| Crystal | Symmetry | Case | Functional | Remark | ω_max(Γ) [cm⁻¹] | measured |
|---|---|---|---|---|---|---|
| Sc2AgCu | P4mm | - | LDA | without LO-TO splitting | 237 | - |
| VNiSi | F-43m | on the lattice of TaNiSi | r²SCAN | without LO-TO splitting | 271 | - |
| B2 iron rhodium | - | under biaxial strain of -1.5% in the (001) plane | GGA-PBEsol | without LO-TO splitting | 204 | - |
| hexagonal ZrNbN2 | P-6m2 | (0001) plane strained biaxially by +3%, remaining dimensions unchanged | GGA-PBE | without LO-TO splitting | 584 | - |
| orthorhombic SrGe6N8 | Imm2 | - | MACE-MPA-0 (machine-learned potential) | without LO-TO splitting | 771 | - |
| pyrite-type magnesium ditelluride | Pa-3 | under biaxial strain of -1.5% in the (111) plane | GGA-PBE | without LO-TO splitting | 224 | - |
| GaAs | I4mm | at 1.5 GPa | optB88-vdW | without LO-TO splitting | 215 | GaAs (F-43m) at ambient pressure: highest zone-centre phonon 269 cm⁻¹ (far-infrared ellipsometry) |
| Zr4NbN5 | I4/mmm | - | MACE-MPA-0 (machine-learned potential) | without LO-TO splitting | 481 | - |
| trigonal In2Ga2As3Bi | P3m1 | - | GFN1-xTB (tight binding) | without LO-TO splitting | 230 | - |
| hexagonal tungsten silicide | P6222 | - | revPBE | without LO-TO splitting | 409 | WSi2 (I4/mmm): highest zone-centre phonon 450 cm⁻¹ (film, Raman scattering) |
| TaSe2 | - | sheet | r²SCAN | without LO-TO splitting | 260 | - |
| tetragonal BaCuSnTe4 | I-4 | - | PET-OMat-S (machine-learned potential) | without LO-TO splitting | 177 | - |